Computed values

| Compound | Symmetry | Case | Functional | Result | lab value |
|---|---|---|---|---|---|
| orthorhombic FeCrB | Fmmm | - | PET-OMat-S (machine-learned potential) | Hill shear modulus 150.8 GPa; polycrystalline Young's modulus (Hill) 369.1 GPa; highest zone-center phonon frequency of the computed cell 627.5 1/cm | - |
| CsCl-type AuLi | Pm-3m | - | PET-OMat-S (machine-learned potential) | elastic stiffness constant C11 29.86 GPa; elastic stiffness constant C12 64.41 GPa; elastic stiffness constant C44 37.38 GPa | - |
| CaH2O2 | P-3m1 | +3% biaxial strain in the (0001) plane | PBE+D3(BJ) | volume per atom 11.1 Å3/atom | unstrained CaH2O2 (P-3m1): volume = 10.96 Å³/atom (diffraction) |
| orthorhombic GeF2 | P2_12_12_1 | biaxially strained by -4.5% in the (100) plane, cell otherwise fixed | DFT-LDA | hole eff. mass (directional harmonic avg.) 6.267 mₑ; E_strain 15.84 meV per atom; average in-plane stress (tensile positive) -4.692 GPa | - |